First-principles data

Al₂AsSbO₈ in P222, No. 16; PBE+D3; electron effective mass 0.50 m0
YGa2N3 in P-3m1; PET-MAD-S 1.6 (machine-learned potential); lowest zone-center optical phonon frequency (negative if imaginary) -115.2 1/cm
NaAs in P4/mmm, No. 123; SCAN; atomic volume 19.6 Å³ per atom
Sc₂BiAlO₆ in R3, No. 146, +6.75% [112̄0]/[0001] shear strain; DFT-LDA; computed energy gap 2.49 eV
delta′-NbN in P6₃/mmc, No. 194, P63/mmc before relaxation; DFT (PBEsol); bulk modulus B 342 GPa [experiment: NbN (hexagonal epsilon-NbN, P63/mmc): bulk modulus = 373.3 GPa (ceramic, 300 K, ultrasonic interferometry)]
TlGa₂Sb₃ in I4̄m2, No. 119; DFT-LDA; atomic volume 30.3 Å³ per atom
Pb2FeTaO6 in P4/mmm, -2% biaxial strain in the (100) plane; MACE-MPA-0 (machine-learned potential); ΔE vs. the undeformed cell 10.47 meV atom⁻¹; average in-plane normal stress (+ tensile, − compressive) -6.532 GPa
Mn2Co3Ni3 in P-4m2, +2% uniaxial strain along [001]; MACE-MPA-0 (machine-learned potential); ΔE vs. the undeformed cell 2.607 meV atom⁻¹; uniaxial stress σ (positive in tension) 3.742 GPa
Sr2HfTiO6 in P4/mmm, -1% uniaxial strain along [100]; PET-OMat-S (machine-learned potential); atomic volume 13.2 Å³ per atom
SiGe in Pmm2, No. 25; DFT-LDA; computed minimum direct energy gap 0.587 eV
SrPbTi₂O₆ in Pmm2, No. 25, [010] axis strained uniaxially by +1.2%; DFT (PBE); ΔE vs. the undeformed cell 0.795 meV atom⁻¹; uniaxial stress σ (positive in tension) 1.372 GPa
CuGaOSe in P3m1, No. 156, cell parameters taken from CuGaOTe; DFT (PBEsol); avg. NN distance rNN 2.213 Å; mean bond length between the Se site and its 4 nearest neighbours 2.438 Å